DFT results

compound & space group & method & electronic permittivity by r2SCAN & measured \\
\hline
potassium hexafluorotitanate(IV) & P-3m1 & DFT (r2SCAN) & 2.24 & - \\
sulvanite (Cu3VS4) & - & DFT (r2SCAN) & 7.00 & - \\
Mg4ZnO5 & I4/m & DFT (r2SCAN) & 3.31 & - \\
LuYO2Br2 & Pmma & DFT (r2SCAN) & 3.81 & - \\
calcite-type aluminium orthoborate & - & DFT (r2SCAN) & 3.04 & - \\
SiS2 & Pmna & DFT (r2SCAN) & 4.06 & - \\
GeSiO4 & I41md & DFT (r2SCAN) & 3.60 & - \\
titanium(IV) oxychloride & Imm2 & DFT (r2SCAN) & 4.29 & - \\
potassium strontium bromide (K2SrBr4) & I-42d & DFT (r2SCAN) & 2.92 & - \\
rubidium hexafluorobismuthate & R-3 & DFT (r2SCAN) & 2.22 & - \\
Rb2PtF6 & P-3m1 & DFT (r2SCAN) & 2.37 & - \\
lithium metagallate & I41/amd & DFT (r2SCAN) & 3.68 & LiGaO2 (Pna21): electronic permittivity 3.027 (along a, ellipsometry) \\
scheelite-type lead(II) tungstate & - & DFT (r2SCAN) & 4.57 & electronic permittivity 4.3 (single crystal, in the basal plane, 293 K, infrared reflectivity oscillator fit) \\
lithium silver oxide (LiAgO2) & Cmme & DFT (r2SCAN) & 6.74 & - \\
scandium orthoaluminate & P63/mmc & DFT (r2SCAN) & 3.76 & - \\
copper cadmium iodide (Cu2CdI4) & I222 & DFT (r2SCAN) & 4.75 & - \\
potassium tin trichloride & P212121 & DFT (r2SCAN) & 3.42 & - \\
alpha-sodium aluminum dioxide & R-3m & DFT (r2SCAN) & 2.78 & - \\
NaInO2 & R-3m & DFT (r2SCAN) & 3.58 & - \\
tetragonal zircon bismuth orthovanadate & - & DFT (r2SCAN) & 5.34 & - \\
lanthanum oxide bromide & P4/nmm & DFT (r2SCAN) & 4.30 & - \\
TlPb2Cl4F3 & C2/m & DFT (r2SCAN) & 3.39 & - \\
cesium lithium scandium bromide (Cs2LiScBr6) & R-3m & DFT (r2SCAN) & 3.33 & - \\
TaO(AsO4) & Pca21 & DFT (r2SCAN) & 3.62 & - \\